Calculated properties

HSE gives IrRhPt10 (C2/m) (+3% equibiaxial strain in (001)) a volume per atom of 15.1 A^3/atom.
HSE gives Hf3TiRh4As4 (P-43m) a volume per atom of 17.8 A^3/atom.
SG4 gives CsIF (I4/mmm) a volume per atom of 34.2 A^3/atom.
PET-OMAD-S (machine-learned potential) gives Cd2MgS3 (Imm2) a volume per atom of 24.0 A^3/atom.
sX-LDA predicts that LiAgBiAsO6 (R3) has a volume per atom of 12.3 A^3/atom.
r²SCAN gives RuPdSi2 (Pmc21) a volume per atom of 14.0 A^3/atom.
SCAN+rVV10 predicts that SrHOBr (P63mc) has a volume per atom of 19.8 A^3/atom.
r²SCAN gives VZn3 (Pm-3m) a volume per atom of 13.5 A^3/atom. In experiments on VZn3 (Pm-3m), the volume is 14.24 Å³/atom (diffraction).
SevenNet-l3i5 (machine-learned potential) predicts that Ni5ZnAl2 (Cmmm) has a volume per atom of 11.7 A^3/atom.
HSE06+D3(BJ) gives Ta2Mo2S7Se (P3m1) a volume per atom of 17.7 A^3/atom.
PET-MAD-S 1.6 (machine-learned potential) predicts that InAl5P3Sb3 (P3m1) has a volume per atom of 25.6 A^3/atom.
GGA-PBEsol gives KCdPO4 (I-4) a volume per atom of 17.8 A^3/atom.
r²SCAN predicts that BaAl2Se2Te2 (Cccm) has a volume per atom of 33.0 A^3/atom.
MS-B86bl predicts that ScO (P63/mmc) has a volume per atom of 11.4 A^3/atom.
HSE gives Ta2Pb (I4/mmm) (-3.6% equibiaxial strain in (110)) a volume per atom of 18.7 A^3/atom.
r²SCAN predicts that In3GaP3Sb (Pm) has a volume per atom of 26.5 A^3/atom.
HSE03 gives Hf3BN2 (Immm) (-2.25% equibiaxial strain in (001)) a volume per atom of 11.9 A^3/atom.
HISS gives PtTe (P6_3/mmc) a volume per atom of 21.4 A^3/atom. Experiment gives it a volume of 19.93 Å³/atom (diffraction).
HSEsol gives Hf2TaC2 (R-3m) a volume per atom of 13.8 A^3/atom.
DFT-LDA gives Ca2MgPd2 (Immm) (+1.6% biaxial strain in the (001) plane) a volume per atom of 21.4 A^3/atom.
MS1 predicts that BeHg4Se5 (I-4) has a volume per atom of 26.4 A^3/atom.
r²SCAN+D4 predicts that SrP2O6 (strontium metaphosphate) (P-31m) has a volume per atom of 10.8 A^3/atom. Experimentally, SrP2O6 (P21/c) has a volume of 13.76 Å³/atom (diffraction).
PET-OMat-S (machine-learned potential) gives Na2TaBiO6 (R3) (+0.8% biaxial strain in the (0001) plane) a volume per atom of 13.0 A^3/atom.
N12 gives CaYZn4 (F-43m) a volume per atom of 19.1 A^3/atom.